Computed values

formula  symmetry  method  remark  atomic volume [Å³/atom]  experiment
calcium hexafluorotitanate (CaTiF6)  C2/m  PET-MAD-S 1.6 (machine-learned potential)  -  17  CaTiF6 (R-3m): volume 16.99 Å³/atom (diffraction)
AgSnCrSe3  Cmcm  PET-OMat-S (machine-learned potential)  -  24  -
MoCo2Ni  Fmmm  r2SCAN  -  11  -
YFeF6  Fm-3m  HSE06  -  17  -
AlB4N4P  Cm  PET-OMat-S (machine-learned potential)  -  8  -
CoGa2Al6  Immm  MACE-MPA-0 (machine-learned potential)  -  17  -
Ba6Pd2Zn  P-31m  PBEsol  -  44  -
MgHg4S4Te  I-4m2  PBEsol  -  27  -
ZrCuAl  P-62m  PBEsol  -  16  -
K2PdTe2  Immm  PBEsol  -  32  -
Ta2CrFe  Pm-3m  r2SCAN  -  14  -
strontium metatantalate (SrTa2O6)  C2/m  r2SCAN  -  15  SrTa2O6 (Pnma): volume 13.12 Å³/atom (diffraction)
Li4AlGa3Se8  I-4m2  HSE06  -  23  -
bismuth oxytelluride (Bi2O2Te)  I4/mmm  PBEsol  -  20  -
V3WC4  Fmm2  PBEsol  -  9  -
HgGaSbTe  R3m  PBEsol  -  31  -
CsRb3Pb4Br12  Im-3m  PET-OMAD-S (machine-learned potential)  -  40  -
WHfTe4  Cm  r2SCAN+rVV10  -  27  -
CsRbPb2Bi2  Imm2  r2SCAN  -  43  -
VNi5  C2/m  r2SCAN  -  11  -
ordered Zn0.25Hg0.75Te  P-43m  MACE-MPA-0 (machine-learned potential)  -  35  -
Sc5ZrN6  C2/m  r2SCAN  -  11  -
Cs2SCl4Br2  I4/mmm  PET-OMat-S (machine-learned potential)  -  34  -
Hf3ZrN4O2  Amm2  MACE-MPA-0 (machine-learned potential)  -  18  -
SrMn2F6  C2/m  PBEsol  not the ground state  16  -
BiSbSSeTe  C2/m  r2SCAN+D3(BJ)  -  29  -
MgCdTi2N4  Pc  HSE06  -  13  -
Cs2Bi2O5  P1  PBEsol  doubtful: a reported test of magnetic order or of stability may not show what is said of it  23  -
Ti3Se  Pm-3n  HSE06  -  16  -
ZnCdGePbAs4  C2  r2SCAN  -  26  -
Sr4Sn2Bi5  P2/m  MACE-MPA-0 (machine-learned potential)  -  36  -
PtCo3  Fmmm  EAM (force field)  -  12  -